Computed values

Q: What does Hartree-Fock+SOC give for KRb3Sr4As4 (space group I4mm)?
A: The average volume per atom is 43.8 Å³/atom.

Q: What does DFT-r2SCAN give for LuBiO4 (space group P2/c)?
A: The electron effective mass is 0.29 m_0.

Q: What does HSEsol give for Y3Zn2Ga (space group P4/mmm)?
A: The average volume per atom is 22.3 Å³/atom.

Task: estimate the rMGGAC result for HInSe2 (space group R3m).
Answer: electron effective mass 0.22 m_0

Task: estimate the DFT-HSE06 result for Nb3Ni2 (space group I4/mmm) (remark: without LO-TO splitting).
Answer: highest-frequency Γ mode without LO–TO splitting 248 1/cm

Task: estimate the DFT-HSE06 result for IrPdO4 (space group Cmmm) (+2.25% biaxial strain in the (001) plane).
Answer: average volume per atom 10.8 Å³/atom

Task: estimate the TASK result for InAl3SbAs3 (space group P3m1).
Answer: electron effective mass 0.15 m_0

Task: estimate the DFT-r2SCAN result for InAlPSb (space group Pmm2) (on the lattice of InAlAsSb).
Answer: wavenumber of the lowest-lying optical phonon at the Brillouin zone centre (negative if imaginary) 40.24 1/cm

Q: What does v2-sregTM give for AgGeTaO5 (space group C2/c)?
A: The electron effective mass is 0.45 m_0.

Task: estimate the rVV10 result for YCoH6 (space group R-3m).
Answer: hole conductivity effective mass (directional harmonic mean) 0.403 m_0, GH 50.90 GPa, VRH Young's modulus 126.7 GPa, elastic modulus C11 173.6 GPa and elastic modulus C12 47.90 GPa

Q: What does PBEsol+DMFT give for ZrVI6 (space group P-31m) (remark: not the ground state)?
A: The highest long-lived on-site d-electron moment in the paramagnetic (PM) phase is 3.002 μ_B and the largest instantaneous d-shell moment m_inst is 3.146 μ_B.

Q: What does DFT-HSE06 give for Mg2MoO5 (space group Cmcm)?
A: The calculated minimum direct energy gap is 3.486 eV.

Task: estimate the PET-MAD-S 1.6 (machine-learned potential) result for Ca2MgSe3 (space group Immm).
Answer: GH 36.10 GPa, VRH Young's modulus 88.79 GPa, Poisson's ratio (Voigt–Reuss–Hill average) 0.230, longitudinal sound speed in the polycrystalline material 5.148 km s⁻¹, transverse acoustic velocity vT in polycrystalline form 3.050 km s⁻¹ and Debye temperature derived from elastic moduli 347.0 K

Task: estimate the DFT-HSE06 result for ScAl2Ga2N5 (space group R3m).
Answer: mass density 4.430 g cm⁻³, average distance from each atom to its closest neighbor 1.931 angstrom, length of lattice vector a 3.189 angstrom, c 39.37 angstrom and average distance from the Al site to its 4 nearest neighbors 1.925 angstrom

Q: What does DFT-PBEsol give for Rb3AuBr2 (space group I4/mmm)?
A: The B0 is 13 GPa.

Task: estimate the DFT-PBEsol result for BaRhIrSn2 (space group I-4m2).
Answer: average volume per atom 23.3 Å³/atom

Q: What does PET-OMat-S (machine-learned potential) give for LiPdAu6 (space group I4/mmm)?
A: The GH is 19.94 GPa, the VRH Young's modulus is 56.62 GPa, the elastic modulus C11 is 140.8 GPa, the elastic modulus C12 is 104.7 GPa, the elastic modulus C13 is 111.1 GPa and the elastic modulus C33 is 125.6 GPa.

Q: What does DFT-r2SCAN give for B3N2P (space group P3m1)?
A: The wavenumber of the lowest-lying optical phonon at the Brillouin zone centre (negative if imaginary) is 265.1 1/cm.

Task: estimate the DFT-PBEsol result for VZn2Al (space group P4/mmm).
Answer: B0 134 GPa

Task: estimate the r2SCANh result for CsLuSTe (space group R3m).
Answer: calculated energy gap 1.95 eV

Q: What does HISS give for RbAu3Si (space group R3m) (+1.5% biaxial strain in the (11-20) plane)?
A: The calculated energy gap is 0.24 eV.

Q: What does DFT-PBEsol give for Al2Ga2PAs3 (space group Pmm2)?
A: The ΔEf is -0.40 eV/atom.

Task: estimate the HSE06+BSE result for LiNO3 (lithium nitrate) (space group R-3c).
Answer: binding energy of the first direct exciton 4.553 eV

Q: What does PET-OMat-S+D3(BJ) (machine-learned potential) give for SrCdAsI (space group R-3m)?
A: The GH is 13.51 GPa, the VRH Young's modulus is 34.20 GPa, the elastic modulus C11 is 57.26 GPa, the elastic modulus C12 is 18.22 GPa, the elastic modulus C13 is 11.87 GPa and the elastic modulus C33 is 31.84 GPa.

Q: What does DFT-r2SCAN give for Ag2NaAsSe4 (space group I-4)?
A: The electron effective mass is 0.14 m_0.

Q: What does MS0 give for HfSn2SiO8 (space group Cmm2)?
A: The calculated energy gap is 2.69 eV.

In experiments on HfO2 (P21/c) at ambient pressure, the highest zone-centre phonon is 773 cm⁻¹ (Raman scattering).
Task: estimate the DFT-r2SCAN result for anatase hafnium oxide (space group I4_1/amd) (at 3 GPa) (remark: without LO-TO splitting).
Answer: highest-frequency Γ mode without LO–TO splitting 681 1/cm

Q: What does DFT-r2SCAN give for InAl3P2As2 (space group R3m) (+2% biaxial strain in the (0001) plane)?
A: The average volume per atom is 23.6 Å³/atom.

Q: What does DFT-r2SCAN give for BaLaPd2P2 (space group C2/m)?
A: The length of lattice vector a is 7.364 angstrom, the b-axis lattice constant is 4.242 angstrom, the c is 8.741 angstrom, the mass density is 6.702 g cm⁻³, the average distance from each atom to its closest neighbor is 2.722 angstrom and the average distance from La to its 12 nearest neighbors is 3.175 angstrom.

Task: estimate the vdW-DF result for La3InCu4O8 (space group R-3m).
Answer: electron effective mass 0.52 m_0

Task: estimate the HSEsol result for CdZn2S2Se (space group I-4m2) (at 2 GPa).
Answer: calculated energy gap 2.38 eV

Task: estimate the DFT-HSE06 result for Ti2N2O (space group Cmc2_1).
Answer: calculated energy gap 3.23 eV